Task: estimate the MACE-MPA-0 (machine-learned potential) result for Cr3Ge (Cmmm).
Answer: energy relative to the Pm-3m structure 35.34 meV/atom

Task: estimate the MACE-MPA-0 (machine-learned potential) result for HfN2Ta (P-3m1).
Answer: volume 11.4 Å³/atom

Task: estimate the r²SCAN result for ordered Hf0.5Ti0.5O2 (P-4m2) (remark: doubtful).
Answer: hole mass (harmonic mean over directions) 1.228 m_e

Q: What does mBJ give for AlNaO6Si2 jadeite (+0.75% biaxial strain in the (001) plane)?
A: The mean electron mass is 0.49 m_e.

Task: estimate the GLLB-SC result for S2SeZn3 (P3m1) (+1.5% biaxial strain in the (0001) plane).
Answer: hole mass (harmonic mean over directions) 0.433 m_e

Task: estimate the PBE result for InO3Sc (C2/m).
Answer: calculated band gap 2.99 eV

Task: estimate the PBEsol result for O8Si2TaY (I-4m2).
Answer: bulk modulus 217 GPa

Q: What does MACE-MPA-0 (machine-learned potential) give for MoN2Ta (P6_3/mmc) (-1.5% biaxial strain in the (10-10) plane)?
A: The volume is 10.4 Å³/atom.

Q: What does PBEsol give for Cd3MgS2Se2 (Amm2) (-1.2% biaxial strain in the (010) plane)?
A: The mean electron mass is 0.12 m_e.

Q: What does SevenNet-0+D3(BJ) (machine-learned potential) give for CaCdTe3Zn (P3m1)?
A: The elastic constant C11 is 46.29 GPa, the elastic constant C12 is 30.38 GPa, the elastic constant C13 is 30.45 GPa, the elastic constant C33 is 56.98 GPa and the elastic constant C44 is -0.58 GPa.

Task: estimate the PBE result for BaO6SrZr2 (Pmm2).
Answer: shear modulus (Hill average) 79.97 GPa, Young's modulus (Hill average) 201.9 GPa, Poisson's ratio (Hill average) 0.262, longitudinal speed of sound in a polycrystal 6.650 km/s and transverse speed of sound in a polycrystal 3.775 km/s

Q: What does PBEsol give for CdPbS2 (P4/mmm)?
A: The energy of formation is -0.20 eV/atom.

Q: What does PBE+D2 give for O6Sr2TiZr (P4/mcc) (remark: doubtful: it includes the strain energy of another functional's geometry)?
A: The energy of formation is -3.35 eV/atom.

Task: estimate the r²SCAN result for CdGeMgO6Si (R3).
Answer: hole mass (harmonic mean over directions) 2.085 m_e

Task: estimate the PBE+U result for Na2CoSi2O6 (Fdd2).
Answer: energy of formation -2.63 eV/atom

Q: What does PBE+U give for In2O (Pn-3m)?
A: The density of states within about 0.2 eV of the Fermi level is 0.546 states/eV per atom, the elastic constant C11 is 57.87 GPa, the elastic constant C12 is 36.16 GPa and the elastic constant C44 is -10.92 GPa.

Q: What does GFN1-xTB (tight binding) give for delta-titanium(III) nitride (-0.75% uniaxial strain along [111])?
A: The energy relative to the unstrained cell is 0.295 meV/atom and the uniaxial stress, positive in tension is -2.006 GPa.

Task: estimate the PBEsol result for a 2D sheet of AsInSTe2.
Answer: lowest optical phonon at the zone centre (negative if imaginary) -84.84 cm⁻¹

Q: What does PBEsol give for AuPt (P-6m2)?
A: The bulk modulus is 226 GPa.

Task: estimate the r²SCAN result for auric selenide (Au2Se3) (Fdd2).
Answer: volume 23.8 Å³/atom

Q: What does PBE give for O4SnTe (Cmmm) (remark: doubtful: it includes the strain energy of another functional's geometry)?
A: The energy of formation is -1.18 eV/atom.

Q: What does PBE give for Cd2ZnTe3 (I-4m2)?
A: The volume is 33.9 Å³/atom.

Task: estimate the LDA result for face-centered cubic cobalt metal.
Answer: bulk modulus 286 GPa
In experiments on it, the bulk modulus is 182 GPa (300 K).

Task: estimate the rigid-ion Morse (force field) result for scandium orthoaluminate (ScAlO3) (R3c) (at 6 GPa).
Answer: lowest optical phonon at the zone centre (negative if imaginary) 242.0 cm⁻¹

Task: estimate the GW (G₀W₀@PBE) result for ordered Si0.625Ge0.375 (P-43m).
Answer: calculated band gap 0.91 eV

Q: What does PET-MAD-S 1.6 (machine-learned potential) give for PdNiSi2 (Pmc21) (-1.6% uniaxial strain along [100])?
A: The energy relative to the unstrained cell is 0.850 meV/atom and the uniaxial stress, positive in tension is -1.257 GPa.

Task: estimate the Stillinger-Weber (force field) result for Hg6S5Se (P3m1).
Answer: elastic constant C44 20.90 GPa, Poisson's ratio (Hill average) 0.342, longitudinal speed of sound in a polycrystal 3.513 km/s, transverse speed of sound in a polycrystal 1.724 km/s and elastic Debye temperature 195.6 K

Task: estimate the PBEsol result for N2NbZr (P-6m2) (remark: without LO-TO splitting).
Answer: top optical phonon 650 cm-1

Q: What does PET-MAD-S 1.6 (machine-learned potential) give for ordered Si0.5Ge0.5 (P3m1)?
A: The shear modulus (Hill average) is 47.36 GPa, the Young's modulus (Hill average) is 118.0 GPa, the elastic constant C11 is 147.8 GPa, the elastic constant C12 is 47.01 GPa, the elastic constant C13 is 37.84 GPa and the elastic constant C33 is 155.2 GPa.

Q: What does PBE+D3(BJ) give for BiSb3Se3Te3 (R3m)?
A: The energy of formation is -0.23 eV/atom.

Q: What does PBEsol give for ordered LuSb0.75P0.25 (Pm-3m) (remark: doubtful)?
A: The longitudinal speed of sound in a polycrystal is 3.933 km/s, the transverse speed of sound in a polycrystal is 2.329 km/s and the elastic Debye temperature is 261.6 K.

Task: estimate the LDA result for rock-salt indium mononitride (Fm-3m) (-0.75% uniaxial strain along [001]).
Answer: calculated smallest direct gap 1.248 eV
In the lab, unstrained InN (wurtzite, P63mc) shows a band gap of 0.7 eV (298 K, approximate).